Computed values

Calculations on monoclinic CrVO(PO₄) (C2/c, monoclinic) with r²SCAN+U yield a lead of parallel spins over the best other order of -175 meV per magnetic atom. Calculations on triclinic AgV₃S₆ (P-1, triclinic) with r²SCAN (remark: the magnetic order is undecided) yield a magnetic moment of 0.40 μB per atom. With r²SCAN, we obtain for rhombohedral Tl₃Sb₄O₁₂ (R-3, rhombohedral) a magnetic moment of 0.00 μB per atom. With r²SCAN, we obtain for triclinic CrTaO₂(OH)₄ (P1, triclinic) a bulk modulus of 61 GPa. With r²SCAN, we obtain for hexagonal La₂Ir₉Be₄Pb₂ (P6/mmm, hexagonal) a density of 13.68 g/cm³, an energy above competing phases of 196 meV/atom, a cohesive energy of 5.81 eV/atom and a states at Fermi level of 0.48 per eV per atom. In the lab, CsAu (Pm-3m) shows a volume of 38.60 Å³/atom (293 K, diffraction). With GGA-PBE, we obtain for CsAu (Fm-3m) a volume of 51.3 Å³ per atom. Calculations on triclinic Cs₃NiO₂(O₂)₂ (P-1, triclinic) with r²SCAN+U yield a formation energy of -1.11 eV per atom. With r²SCAN+rVV10, we obtain for trigonal Bi₂InTe₃Cl₃ (P31m, trigonal) a magnetic moment of 0.00 μB per atom. Calculations on tetragonal Sr₂MnNbO₆ (I4/mmm, tetragonal) with r²SCAN yield a magnetic moment of 0.00 μB per atom. With r²SCAN, we obtain for Rb2TlSbCl6 (Fm-3m) a volume of 35.7 Å³ per atom. Calculations on orthorhombic barium diiodide (Pnma, orthorhombic) with HSE yield a computed least direct gap of 4.80 eV. With the RPA on formation and cohesion (on PBEsol's orbitals), we obtain for hexagonal MgMoN₂ (P6₃/mmc, hexagonal) a formation energy by the RPA of -0.94 eV per atom and a cohesive energy by the RPA of 5.29 eV per atom. With r²SCAN, we obtain for monoclinic KRuSe₂ (C2/c, monoclinic) a formation energy of -0.68 eV per atom. Experimentally, PbIF (P4/nmm) has a volume of 26.33 Å³/atom (293 K, diffraction). With GGA-PBE, we obtain for matlockite-type lead fluoride iodide a volume of 30.6 Å³ per atom. Experimentally, ScB2 (P6/mmm) has a density of 3.67 g/cm³ (hexagonal, theoretical density). Calculations on AlB2-type scandium diboride (P6/mmm, hexagonal) with r²SCAN yield a density of 3.67 g/cm³, an energy above competing phases of -463 meV/atom, a cohesive energy of 6.37 eV/atom and a states at Fermi level of 0.28 per eV per atom. Measurements on K2OsBr6 (Fm-3m) find a volume of 30.35 Å³/atom (diffraction). With r²SCAN+rVV10, we obtain for monoclinic dipotassium hexabromoosmate (P2₁/c, monoclinic) a volume of 29.6 Å³ per atom.